* V₂IrNi₂Si₄ (No. 156), -2% uniaxial strain along [0001]: rMS-RPBEl magnetic moment per atom 0.20 μB per atom
* zinc monoxide (ZnO) (No. 160): HSE06 calculated E_g (direct) 2.448 eV; vs measured: ZnO (P63mc): band gap 3.2 eV (bulk)
* Pb₆STe₅ (No. 12): MACE-MPA-0 (machine-learned potential) (remark: without LO-TO splitting) highest-frequency Γ mode without LO–TO splitting 180 cm-1
* beta-KrF2 (P42/mnm), at 2 GPa: LDA calculated E_g (direct) 3.160 eV
* Al₂TiN₃ (No. 65): HSE06 calculated band gap 0.00 eV
* TaNb₂MoS₈ (No. 187): GFN1-xTB (tight binding) (remark: doubtful: it relaxed to a cell whose proportions differ from the given one's by over 8%) atomic volume 16.8 Å³/atom
* elemental sulfur (S) (No. 15): LDA calculated band gap 1.93 eV; vs measured: S (native sulfur, Fddd): band gap 2.6 eV (approximate)
* Rb₄HgP₂ (No. 166), on the lattice of K4HgP2: r2SCAN mean nearest-neighbour distance 2.920 angstrom, mean first-shell distance at the Rb site 3.644 angstrom
* SrY₂Cl₈ (No. 123): PBEsol B_0 39 GPa
* BiN₂F₅ (No. 71), +1.5% biaxial strain in the (100) plane: r2SCAN calculated E_g (direct) 3.233 eV
* RbLaO₂ (No. 166): PBEsol atomic volume 19.3 Å³/atom; vs measured: volume 19.82 Å³/atom (diffraction)
* Sr₃W₂N₆ (No. 139), on the lattice of Ca3W2N6: TASK electronic density of states near the Fermi level (within about 0.4 eV) 0.069 states/eV per atom
* bismuth monophosphide (BiP) (No. 62), at 0.5 GPa: PBEsol calculated density 8.344 g/cm^3, mean nearest-neighbour distance 2.877 angstrom, minimum nearest-neighbour distance for Bi 2.877 angstrom
* Co₂SiGe (No. 4): SevenNet-0 (machine-learned potential) formation enthalpy -0.41 eV atom⁻¹
* Hf3S4SeTe (P3m1), +0.8% biaxial strain in the (0001) plane: r²SCAN+D3(BJ) atomic volume 24.2 Å³/atom
* WTiMo₂Te₈ (No. 44): PET-MAD-S 1.6 (machine-learned potential) (remark: doubtful: it includes the strain energy of another functional's geometry) formation enthalpy -0.36 eV atom⁻¹
* Li₂Nb₂Se₃S (No. 156): r2SCAN m_e* 0.56 mₑ
* MnPtCu2 (P4/mmm): LDA electronic density of states near the Fermi level (within about 0.2 eV) 0.467 states/eV per atom, mean magnitude of the group velocity on the Fermi surface 4.436 10⁵ m/s, spin polarization ratio near the Fermi energy -33.59 %, Hill-averaged shear modulus G_H 80.19 GPa, Hill-averaged Young's modulus 212.1 GPa, elastic stiffness c11 270.0 GPa
* beta-O (R-3m), at 0.5 GPa: rev-vdW-DF2 (remark: doubtful: the pseudopotential, basis or grid may have caused an error) calculated band gap 1.00 eV
* Ge₅SiC₄ (No. 44): PBEsol atomic volume 13.7 Å³/atom
* C₄H₆I₂N₂Zn (No. 63), at 8 GPa: RS-DDH calculated band gap 4.98 eV
* ZrFeCo4 (F-43m): EAM (force field) min. optical phonon freq. at Γ (imag. as negative) 57.09 cm-1
* HfTaNb₂Ni₄Si₈ (No. 107), spins alternating (110) planes: HSE06 electronic density of states near the Fermi level (within about 0.4 eV) 0.327 states/eV per atom, largest atomic spin magnetic moment 0.098 μ_B
* GaAsO4 (C2/m): r2SCAN calculated E_g (direct) 2.358 eV
* NbAu (P4/mmm), +1% biaxial strain in the (001) plane: PBEsol electronic density of states near the Fermi level (within about 0.2 eV) 0.831 states/eV per atom, mean magnitude of the group velocity on the Fermi surface 5.349 10⁵ m/s, energy relative to the unstrained structure 1.392 meV/atom, average in-plane stress (tensile positive) 1.289 GPa
* CaSb₄ (No. 14): PBEsol elastic Debye temperature θ_D 130.5 K
* PdGa₄ (No. 68): r2SCAN (remark: doubtful) electronic density of states near the Fermi level (within about 0.2 eV) 0.321 states/eV per atom
* C₇H₆Cl₄N₂O₂ (No. 9), at 4 GPa: DSH calculated E_g (direct) 5.247 eV
* Mn₂CuIn₃ (No. 123): MACE-MPA-0 (machine-learned potential) elastic stiffness c44 29.28 GPa, isotropic Poisson ratio (VRH) 0.349, polycrystalline longitudinal sound velocity 3.457 km/s, isotropic aggregate V_S 1.664 km/s, elastic Debye temperature θ_D 213.1 K
* K2AcBiTe4 (P2/m): HSE06 (remark: doubtful) m_e* 0.25 mₑ
* Ti₄MnAg₃ (No. 123): r²SCAN+rVV10 electronic density of states near the Fermi level (within about 0.2 eV) 0.723 states/eV per atom, spin polarization ratio near the Fermi energy 5.25 %, largest atomic spin magnetic moment 0.999 μ_B
* dilithium cyanamide (Li₂CN₂) (No. 139), -1% biaxial strain in the (001) plane: PET-OMat-S (machine-learned potential) energy relative to the unstrained structure 0.496 meV/atom, average in-plane stress (tensile positive) -0.660 GPa